Computed values

Task: estimate the SCAN result for orthorhombic ordered Hf0.75Ti0.25N (No. 25).
Answer: calculated band gap 0.0 eV

Task: estimate the r2SCAN+rVV10 result for Ga3B3N5P (P3m1).
Answer: calculated band gap 0.0 eV

Q: What does CHGNet 0.3.0 (machine-learned potential) give for tetragonal ordered Ge0.5Si0.5O2 (No. 113) ((001)-plane biaxial strain: +1%)?
A: The volume is 9 Å³ per atom.

Q: What does PBE give for Cu2InGaO4 (P-3m1) (+2% uniaxial strain along [0001], other dimensions held)?
A: The calculated Eg (direct) is 0.931 eV.

Task: estimate the PBEsol result for greenockite (cadmium sulfide).
Answer: volume 25 Å³ per atom
In the lab, it shows a volume of 25.12 Å³/atom (diffraction).

Q: What does CHGNet 0.3.0+D3(BJ) (machine-learned potential) give for ice VIII (water) ((001)-plane biaxial strain: -1%)?
A: The strain energy is 0.272 meV atom⁻¹ and the mean in-plane stress (negative in compression) is -0.717 GPa.

Q: What does PBE give for hexagonal NbRuB (No. 189)?
A: The density ρ is 9.188 g/cc, the mean nearest-neighbor separation is 2.363 Å, the length of lattice vector a is 6.304 Å, the c-axis lattice parameter is 3.226 Å and the ⟨d⟩ from the Ru site to its 12 NNs is 2.599 Å.

Q: What does r2SCAN give for a 2D sheet of vanadyl molybdate (uniaxial ΔL/L0 = +2% along the in-plane direction orthogonal to a shortest lattice vector)?
A: The VBM depth below vacuum is 6.1 eV.

Task: estimate the PBEsol result for Li3VO4 (Pmn21) (at 3 GPa).
Answer: longest V bond length in the first coordination shell 1.716 Å and dilatation ΔV/V -4.023 %

Q: What does PET-OMAD-S (machine-learned potential) give for cubic IrAl (No. 221) (fixed NiAl cell)?
A: The K0 is 426 GPa.

Task: estimate the MACE-MPA-0 (machine-learned potential) result for trigonal CuZnO2 (No. 156).
Answer: volume 12 Å³ per atom

Q: What does r2SCAN+D3(BJ) give for trigonal magnesium germanium nitride (No. 156)?
A: The calculated band gap is 0.6 eV.
In the lab, MgGeN2 (Pna21) shows a band gap of 4.28 eV (film, optical transmittance).